DFT results

Formula; Space group; measured; Method; Remark; Result
monoclinic zirconium titanate; C2/m, No. 12; -; HSE06; -; volume 13.2 Å³/atom
tetragonal LiAuTe; P4/nmm, No. 129; -; r2SCAN; -; net magnetic moment 0.00 μB/atom
CsCl-type RuGa; -; formation enthalpy = -70.8 kJ/mol (powder, high-temperature direct synthesis calorimetry); PBE; -; formation energy -0.27 eV/atom
orthorhombic Pr2BeSiB6; Amm2, No. 38; -; PBE; -; "shear modulus 107.9 GPa; Young's modulus 255 GPa"
TlSnF3; Pc; -; r2SCAN+rVV10; -; calculated band gap 3.20 eV
Nb7Ni6 mu phase; -; -; r2SCAN; -; "density 8.95 g/cm³; energy above competing phases -6 meV/atom; cohesive energy 5.82 eV/atom; states at Fermi level 0.95 per eV per atom"
Mo2N; I41/amd; density = 9.3 g/cm³ (β, tetragonal); r2SCAN; -; "density 9.54 g/cm³; cohesive energy 5.67 eV/atom; states at Fermi level 0.67 per eV per atom"
hexagonal TmCo3B2; P6/mmm, No. 191; -; PBE; 4f moments left out; net magnetic moment 0.00 μB/atom
orthorhombic Rb2KMnO4; Imm2, No. 44; -; r2SCAN+U; -; density 3.38 g/cm³
tetragonal Ac2CoMnO6; P4/mmm, No. 123; -; r2SCAN+U; -; "largest atomic moment 3.09 μB; magnetisation 0.57 T; size of the spin polarisation at Fermi level 100 %; lead of parallel spins over the best other order 33 meV per magnetic atom"
Ni3IrO6; R-3; -; r2SCAN+U; -; volume 10.3 Å³/atom
cubic Ni2CuZn; Fm-3m, No. 225; -; r2SCAN; -; net magnetic moment 0.00 μB/atom
cubic Ba2HfSnO6; Fm-3m, No. 225; -; the Bethe-Salpeter equation (on r2SCAN's bands); -; "binding energy of the lowest singlet exciton by the Bethe-Salpeter equation 0.355 eV; separation of the lowest singlet from the first that isn't dark 355 meV; height of the lowest singlet exciton above the lowest triplet 156.7 meV"
monoclinic Sr2HfO4; P2_1/c, No. 14; -; HSE06; -; calculated least direct gap 5.68 eV
cubic Cs2NaWBr6; Fm-3m, No. 225; -; r2SCAN+rVV10; -; net magnetic moment 0.00 μB/atom
monoclinic NaFeO(SO4); C2/c, No. 15; -; r2SCAN; -; "density 3.46 g/cm³; energy above competing phases 56 meV/atom; cohesive energy 4.56 eV/atom"